First-principles data

When stannite SnCdCu$_{2}$Se$_{4}$ is calculated with DFT (r2SCAN), the volume per atom is 24.6 Å³ per atom. In the lab, it shows a volume of 24.26 Å³/atom (diffraction).
We ran r2SCAN+rVV10 on Ti4Fe [I4/m] and found that its volume per atom is 15.4 Å³ per atom.
We ran r2SCAN+rVV10 on hexagonal Y$_{2}$Ge [P$\bar{6}$2m, hexagonal] and found that its volume per atom is 25.6 Å³ per atom.
When monoclinic Nb$_{5}$ZrC$_{4}$ [C2/m, monoclinic] is calculated with DFT (r2SCAN), the volume per atom is 13.5 Å³ per atom.
When rhombohedral Pb$_{7}$SeCl$_{12}$ [R$\bar{3}$, rhombohedral] is calculated with r2SCAN+rVV10, the volume per atom is 34.1 Å³ per atom.
We ran DFT (r2SCAN) on orthorhombic CdCu$_{2}$GeTe$_{2}$S$_{2}$ [Pmn2$_{1}$, orthorhombic] and found that its volume per atom is 23.9 Å³ per atom.
When cubic ZrLa$_{3}$O [Pm$\bar{3}$m, cubic] is calculated with DFT-PBEsol, the volume per atom is 25.0 Å³ per atom.
When La2N [R-3m] is calculated with optB86b-vdW, the volume per atom is 25.6 Å³ per atom.
We ran DFT (r2SCAN) on pyrochlore Ti$_{2}$Y$_{2}$O$_{7}$ and found that its volume per atom is 11.7 Å³ per atom. Experiment gives Ti2Y2O7 (Fd-3m) a volume of 11.70 Å³/atom (293 K, diffraction).
When rhombohedral Mo$_{2}$Zr$_{2}$C$_{3}$ [R$\bar{3}$m, rhombohedral] is calculated with DFT (r2SCAN), the volume per atom is 12.8 Å³ per atom.
When orthorhombic Ag$_{3}$PTe$_{4}$ [Pmn2$_{1}$, orthorhombic] is calculated with r2SCAN+rVV10, the volume per atom is 29.7 Å³ per atom.
We ran DFT (r2SCAN) on AgIn5Te8 [P-42m] and found that its volume per atom is 36.0 Å³ per atom.
When monoclinic ZrLi$_{11}$Sb$_{5}$ [Cm, monoclinic] is calculated with DFT (r2SCAN), the volume per atom is 21.1 Å³ per atom.
We ran DFT (r2SCAN) on zircon-type NbBO$_{4}$ and found that its volume per atom is 8.9 Å³ per atom. When it is measured, the volume is 8.81 Å³/atom (diffraction).
When monoclinic Cs$_{2}$GeSe$_{3}$ [C2/m, monoclinic] is calculated with r2SCAN+rVV10, the volume per atom is 37.0 Å³ per atom.
We ran r2SCAN+rVV10 on BiScTeO6 [P-31c] and found that its volume per atom is 13.4 Å³ per atom.